| compound | space group | functional | remark | volume per atom [A^3/atom] | expt. |
|---|---|---|---|---|---|
| Ca3PdNi | P21/m, no. 11 | optB88-vdW | - | 24.4 | - |
| MoW3Sb6 | Cm | PET-MAD-S 1.6 (machine-learned potential) | - | 21.4 | - |
| UCu2P2 | P-3m1, no. 164 | DFT (PBEsol) | - | 16.2 | - |
| Ca2LaPt2 | I4/mmm, no. 139 | SevenNet-l3i5 (machine-learned potential) | - | 26.0 | - |
| Y2ZnGa3 | P3m1, no. 156 | PET-MAD-S 1.6 (machine-learned potential) | - | 20.2 | - |
| Mg4Mn3CdS4Te4 | Cm, no. 8 | HSE06 hybrid DFT | - | 27.8 | - |
| Ti5CrN6 | C2/m, no. 12 | DFT (PBEsol) | not the ground state | 9.1 | - |
| Ni2Si (dinickel silicide) | P4/nmm, no. 129 | r2SCAN+rVV10 | - | 11.1 | Ni2Si (P63/mmc): volume = 10.51 Å³/atom (diffraction) |
| Mg5Pt3 | I4/mcm | PET-OMAD-S (machine-learned potential) | - | 17.2 | - |
| Li2PbF6 (lithium hexafluoroplumbate) | P-31m, no. 162 | PET-MAD-S 1.6 (machine-learned potential) | - | 11.3 | - |
| Mo2Ru5Cu | Amm2, no. 38 | r2SCAN meta-GGA | - | 13.7 | - |
| KNa2GaH6 | Fm-3m, no. 225 | PBEsol+D3(BJ) | - | 13.6 | - |
| TiAg2Al | P4/mmm, no. 123 | MACE-MPA-0 (machine-learned potential) | - | 16.8 | - |
| BaMg2SbBi | Cm, no. 8 | PET-OMat-S (machine-learned potential) | - | 34.1 | - |
| Nb5Pt4Cu | P4/mmm | SevenNet-0 (machine-learned potential) | doubtful: it relaxed to a cell whose proportions differ from the given one's by over 8% | 16.4 | - |
| ordered Rb2Al1.5In0.5Ga | Imm2, no. 44 | HSE06 hybrid DFT | - | 32.4 | - |
| FePt5 | P4/mmm, no. 123 | r2SCAN meta-GGA | doubtful | 14.9 | - |
| Cd2OS | Cm, no. 8 | MACE-MPA-0 (machine-learned potential) | - | 21.0 | - |
| D03 triiron silicide | - | DFT (PBEsol) | - | 10.6 | volume = 11.24 Å³/atom (diffraction) |
| Cu2SiSe3 | Cmc21, no. 36 | MACE-MPA-0 (machine-learned potential) | - | 21.3 | - |
| CdHg2Te3 | Cmc21, no. 36 | DFT-LDA | - | 34.1 | - |
| MgBeSe2 | Cm, no. 8 | DFT (PBEsol) | - | 21.1 | - |
| orthorhombic MnCoGe | - | DFT (PBEsol) | - | 12.3 | - |
| CsRbCdPb | Ama2, no. 40 | r2SCAN meta-GGA | - | 45.6 | - |